Simulation summary

At the PET-OMat-S (machine-learned potential) level, Ir2Nb (I41/amd) shows a volume of 15.6 Å³/atom.

At the PBEsol level, zircon-type CrHoO4 (remark: doubtful) shows a volume of 13.0 Å³/atom. In experiments on it, the volume is 13.21 Å³/atom (diffraction).

At the PET-MAD-S 1.6 (machine-learned potential) level, K2MgS2Se2Zr (P2/m) shows a volume of 24.6 Å³/atom.

At the PET-OMat-S (machine-learned potential) level, CaMg5Ga2 (C2/m) shows a volume of 23.2 Å³/atom.

According to rev-vdW-DF2, Se5TeV3 (Cm) has a volume of 20.2 Å³/atom.

According to r2SCAN, Co10Ni3Pt3 (Imm2) has a volume of 11.7 Å³/atom.

According to PBEsol, Mn2VCo6Ge3 (Immm) has a volume of 11.4 Å³/atom.

According to PBEsol, HfLi2Na2O4 (C2/m) has a volume of 11.9 Å³/atom.

According to PBEsol, Ge6TaZr2 (C222) has a volume of 16.9 Å³/atom.

According to GFN1-xTB (tight binding), PdRhRu12 (P2/m) has a volume of 14.2 Å³/atom.

At the HSE06 level, HfSc5Ru4Ni2 (I4/mmm) shows a volume of 16.2 Å³/atom.

At the r2SCAN level, Y2Sc2Ge2N (I4/mmm) shows a volume of 20.0 Å³/atom.

At the PBEsol level, ordered Hf2.5Zr0.5Co2 (P4/mmm) shows a volume of 16.4 Å³/atom.

According to GAM, ordered Mg0.25Hg0.75Se0.25Te0.75 (Pmm2) has a volume of 36.4 Å³/atom.

According to r2SCAN, Pd2ScY (Fm-3m) has a volume of 19.7 Å³/atom.

At the Stillinger-Weber (force field) level, wurtzite HgS shows a volume of 25.1 Å³/atom. Measurements on HgS (F-43m) find a volume of 25.05 Å³/atom (diffraction).